[a fit to the RPA's screening (on r2SCAN's bands)] Li3NbO4 [I-43m]: reciprocal screening length = 1.41 Å⁻¹
[DFT (r2SCAN)] zirconium nickel antimonide Zr₃Ni₃Sb₄ [I-43d, no. 220]: ΔE_f = -0.72 eV per atom
[DFT (r2SCAN)] yttrium cobalt germanide Y₂CoGe₆ [Fm-3m, no. 225]: density = 6.66 g/cm^3, cohesive energy per atom = 4.26 eV per atom, electronic density of states at the Fermi level N(E_F) = 0.606 per eV per atom
[DFT (r2SCAN)] Lu₂Pd₂Sn intermetallic [P4/mbm, no. 127], (211) face: work function Φ = 3.78 eV
[DFT (r2SCAN)] Mg3Rh4Al [P4/mmm]: total magnetic moment per atom = 0.00 Bohr magnetons per atom
[DFT (r2SCAN)] Cs3AuSn4 [Pmmn]: bulk modulus B = 15 GPa
[DFT (r2SCAN)] Fe₃Sn₇ intermetallic [Im-3m, no. 229], ISPIN = 1: bulk modulus B = 107 GPa
[DFT (r2SCAN)] AlB2-type calcium disilicide [P6/mmm, no. 191], (10-11) face (remark: on (10−11), next to Ca and Si): r2SCAN H₂* dissociation barrier = 0.73 eV, E_a(H₂(g) dissociative adsorption, r2SCAN) = 0.624 eV, r2SCAN final-state (FS) energy of H₂ split into neighbouring adsorbates = -0.26 eV, E_TS for H₂ dissociation in r2SCAN = 0.62 eV
[DFT (r2SCAN)] manganese iron boride MnFeB [C2/m, no. 12]: ΔE_f = -0.23 eV per atom
[DFT (r2SCAN)] potassium lanthanum telluride KLaTe₄ [P4/nbm, no. 125]: ΔE_f = -1.20 eV per atom
[DFT (r2SCAN)] Y₃Pd₁₂Bi intermetallic [P4/mmm, no. 123], (112) face: E_surf = 1.50 J/m^2
[the study of doping limits (r2SCAN, against HSE06's band edges)] sodium lanthanum titanium oxide NaLaTiO₄ [Cmc2₁, no. 36]: VBM-referenced Fermi energy at the hole-doping limit = 2.21 eV, n-type doping limit below the CBM = -0.42 eV
[hybrid DFT (HSE06)] Ho2V2O7 [Fd-3m] (remark: 4f levels left out): calculated smallest valence-to-conduction band separation at the same k-point = 2.34 eV
[hybrid DFT (HSE06)] thiospinel Co₂ZnS₄: calculated smallest valence-to-conduction band separation at the same k-point = 2.49 eV
[revTPSS] tungsten iron carbide W₃Fe₃C [Fd-3m, no. 227]: density = 14.78 g/cm^3, electronic density of states at the Fermi level N(E_F) = 0.70 per eV per atom
[DFT (r2SCAN)] PtS [P42/mmc]: V/N = 18.7 Å^3/atom [experiment: volume = 18.36 Å³/atom (diffraction)]
[HSE06+D3] GeAsTe₃ [P2₁/m, no. 11]: density = 6.65 g/cm^3, energy relative to competing phases = 53 meV per atom
[hybrid DFT (HSE06)] calcium molybdenum oxide CaMo₂O₄ [I-4m2, no. 119]: calculated smallest valence-to-conduction band separation at the same k-point = 1.89 eV
[DFT (r2SCAN)] calcium iron phosphide CaFe₂P₂ [I4/mmm, no. 139], (001) face: ΔE_ads of undissociated N₂ at the r²SCAN level = -0.27 eV
[G0W0@r2SCAN] strontium zincate (SrZnO₂) [Pnma, no. 62]: calculated smallest vertical QP gap minus fundamental QP gap (G₀W₀ without e–h interaction) = 0.00 eV
[DFT (r2SCAN)] Ca2Pd3Ge [R-3m], (0001) surface: E_surf = 1.01 J/m^2
[HSEsol] CdSiSb₂ [I-42d, no. 122]: calculated energy gap = 1.02 eV
[hybrid DFT (HSE06)] CdCu₂SiSe₄ [I-42m, no. 121]: calculated energy gap = 1.52 eV
[DFT (r2SCAN)] Mn₂FeSn intermetallic [Imm2, no. 44]: V/N = 15.3 Å^3/atom